Simulation summary

Crystal & Space group & measured & Functional & Remark & Formation energy per atom [eV per atom] \\
\hline
CrB-type NiB & - & formation enthalpy = -46 kJ/mol (quoted from thermochemical reference data) & PBE & - & -0.2 \\
pyrophanite (MnTiO3) & R-3 & formation enthalpy = -1358.6 kJ/mol (pyrophanite, 298.15 K) & optB86b-vdW & - & -2.6 \\
Cd3Cs2Te4 & Ibam & - & BEEF-vdW & - & -0.8 \\
ZrLa2S5 & Pnma & - & LAK & - & -2.3 \\
CeTe3 & Cmcm & - & AM05 & - & -1.0 \\
Ir2Lu & Fd-3m & - & PBE0 & - & -0.9 \\
alpha-P4S3 & - & formation enthalpy = -154.2 kJ/mol (298 K) & HSE06+D3 & - & -0.1 \\
B20 CoSi & P213 & formation enthalpy = -24 kcal/mol (FeSi type) & PET-OMat (a learned potential that was trained on PBE), at its own relaxed structure and not DFT's & - & -0.6 \\
tetragonal V5Si3 & - & formation enthalpy = -393 kJ/mol (298 K) & HSE06+D3 & - & -0.8 \\
Cu2Cs3I5 & Pnma & - & rev-vdW-DF2 & - & -1.0 \\
defect chalcopyrite Ga2HgS4 & - & - & LAK & - & -0.7 \\
ZnBr2 & I41/acd & formation enthalpy = -328.7 kJ/mol (298 K) & PBEsol & - & -0.9 \\
CuHg(SeO3)2 & P21/c & - & PBE & it relaxed far from the starting structure & -0.7 \\
δ-TiN & - & formation enthalpy = -80 kcal/mol, or -1.73 eV/atom (298 K) & revPBE & - & -1.6 \\
Cu2Mg & Fd-3m & formation enthalpy = -33.55 kJ/mol, or -0.1159 eV/atom (calorimetry) & MACE-MPA-0 (a learned potential that was trained on PBE), at its own relaxed structure and not DFT's & - & -0.1 \\
SrO2 & I4/mmm & formation enthalpy = -153.6 kcal/mol (298 K) & vdW-DF3-opt2 & - & -2.1 \\
PtHg & P4/mmm & - & PBE+D3 & - & 0.0 \\
orthorhombic CuGeO3 & - & - & PBE0 & - & -1.3 \\
AlB2-type YB2 & - & - & SCAN & - & -0.6 \\
antifluorite Rb2O & Fm-3m & formation enthalpy = -82.9 kcal/mol (298 K) & BEEF-vdW & - & -1.0 \\
BaFeF4 & Cmc21 & - & PBE+D3 & - & -2.9 \\
AlB2-type ScB2 & - & formation enthalpy = -307 kJ/mol, or -1.061 eV/atom (AlB2 type, solution calorimetry) & optB88-vdW & - & -0.9 \\
Sn2P2Se6 & P21/c & - & PBE+D3 & - & -0.3 \\
chalcopyrite GaCuTe2 & I-42d & formation enthalpy = -168.2 kJ/mol & r2SCAN, corrected for spin-orbit coupling & - & -0.3 \\
C40 NbSi2 & P6222 & formation enthalpy = -32.1 kcal/mol (298 K) & PBE & - & -0.6 \\
ZrSeS & P3m1 & - & OFR2 & - & -1.6 \\
Rb3Ti3O20P5 & Pca21 & - & r2SCAN+D4 & - & -2.8 \\
Na2Ti3O7 & P21/m & formation enthalpy = -3481.9 kJ/mol (monoclinic, 298 K) & r2SCAN & - & -3.0 \\
FeAl2O4 & Fd-3m & formation enthalpy = -1947.7 kJ/mol (hercynite, 298 K) & PET-OMATPES (a learned potential that was trained on r2SCAN), at its own relaxed structure and not DFT's & - & -2.7 \\
δ-TiH2 & Fm-3m & formation enthalpy = -140 kJ/mol, or -0.483 eV per atom & HSE06 & - & -0.5 \\
cerussite (PbCO3) & - & formation enthalpy = -699.1 kJ/mol (orthorhombic, 298 K) & r2SCAN & - & -1.5 \\
antifluorite Na2S & Fm-3m & formation enthalpy = -365 kJ/mol, or -1.26 eV/atom (298 K, thermochemical tables) & BLYP & - & -1.2 \\